Crystal & Space group & Case & Functional & Volume [Å³/atom] & experiment \\
\hline
white tin (tin) & - & - & GFN1-xTB (tight binding) & 22 & volume 27.06 Å³/atom (298 K, diffraction) \\
tetragonal cobalt(II) oxide (CoO) & #131 & - & DFT (LDA) & 9 & CoO (Fm-3m): volume 9.68 Å³/atom (diffraction) \\
trigonal GaBNP & #156 & - & SCAN & 12 & - \\
cubic Ag3CdNiSe4 & #215 & - & PET-OMat-S (machine-learned potential) & 25 & - \\
rhombohedral ordered NiGe0.25Si0.75 & #146 & ε_biax = +0.5% in the (0001) plane & DFT (LDA) & 11 & - \\
CrOsHgZn & P4mm & at 8 GPa & DFT (PBEsol) & 15 & - \\
hexagonal LiMg7 & #187 & - & MEAM (force field) & 23 & - \\
monoclinic ordered CuAlS0.5Se1.5 & #5 & - & DFT (LDA) & 20 & - \\
rhombohedral PbSnI4 & #166 & ε_biax = +0.5% in the (0001) plane & optB88-vdW & 44 & - \\
trigonal InGaNSb & #156 & ε_biax = +2% in the (0001) plane & MACE-MPA-0 (machine-learned potential) & 23 & - \\
Bi2OS2 & P4/nmm & - & vdW-DF-cx & 22 & - \\
monoclinic HfWO5 & #6 & ε_biax = +3% in the (100) plane & MACE-MPA-0 (machine-learned potential) & 15 & - \\
ZnIn2SiO6 & R-3 & +1% biaxial strain in the (0001) plane & DFT (PBE) & 11 & - \\
monoclinic ordered PtSi0.25Ge0.75 & #6 & ε_biax = +1% in the (100) plane & DFT (PBEsol) & 16 & - \\
cubic AuTl3 & #223 & - & r²SCAN+SOC & 26 & - \\
low clinoenstatite magnesium metasilicate & - & ε_biax = -0.8% in the (010) plane & DFT (PBEsol) & 10 & unstrained MgSiO3 (P21/c): volume 10.39 Å³/atom (diffraction) \\